Calculated properties

zinc-blende InP (uniaxially strained by -1.5% along [001]) was studied in DFT-PBEsol, where its calculated E<sub>g</sub> (direct) equals 0.515 eV. Experiment gives unstrained InP (sphalerite, F-43m) a band gap of 1.35 eV (at Γ).

CaMg2Bi2 (P-3m1) was studied in HSE06@PBE, where its calculated E<sub>g</sub> (direct) equals 1.174 eV.

Within PW91, Mg2Si (Fm-3m) (+3% uniaxial strain along [001]) is found to have a calculated E<sub>g</sub> (direct) of 1.676 eV. As measured, unstrained Mg2Si (fluorite, Fm-3m) has a smallest direct gap of 2.1 eV (Γ15 to Γ1 transition, from optical spectra).

Within DFT-HSE06, BeTe (F-43m, no. 216) (uniaxially strained by -1% along [111]) is found to have a calculated E<sub>g</sub> (direct) of 4.366 eV. Measurements on unstrained BeTe (F-43m) find a smallest direct gap of 4.1 eV (298 K).

Within PBE+SOC, NiSbY (F-43m, no. 216) (at a pressure of 2 GPa) is found to have a calculated E<sub>g</sub> (direct) of 1.253 eV.

Within GW (G₀W₀@PBEsol), beta-CSi is found to have a calculated E<sub>g</sub> (direct) of 5.614 eV. As measured, it has a smallest direct gap of 6.0 eV (cubic, 300 K).

PbSb2O6-type CaSb2O6 (P-31m) was studied in WC, where its calculated E<sub>g</sub> (direct) equals 3.177 eV.

Within PBE+D3(BJ), diamond (C) (ε<sub>biax</sub> = -2% in the (001) plane) is found to have a calculated E<sub>g</sub> (direct) of 5.512 eV. Experiment gives unstrained C (diamond, Fd-3m) a smallest direct gap of 7.3 eV.

PtS (P42/mmc) (-1% biaxial strain in the (001) plane) was studied in GW (G₀W₀@PBE), where its calculated E<sub>g</sub> (direct) equals 1.246 eV. Measurements on unstrained PtS (P42/mmc) find an optical gap of 0.8 eV (300 K, direct).

rock-salt BrTl was studied in PBE0, where its calculated E<sub>g</sub> (direct) equals 3.244 eV. In experiments on BrTl (Pm-3m), the smallest direct gap is 3.05 eV (optical).

Al2PSb (P3m1) was studied in HSE06@PBE, where its calculated E<sub>g</sub> (direct) equals 0.889 eV.

cubic AlSb (at a pressure of 2 GPa) was studied in GW (G₀W₀@PBE), where its calculated E<sub>g</sub> (direct) equals 2.584 eV. Experiment gives AlSb (F-43m) at ambient pressure a smallest direct gap of 2.3 eV (300 K).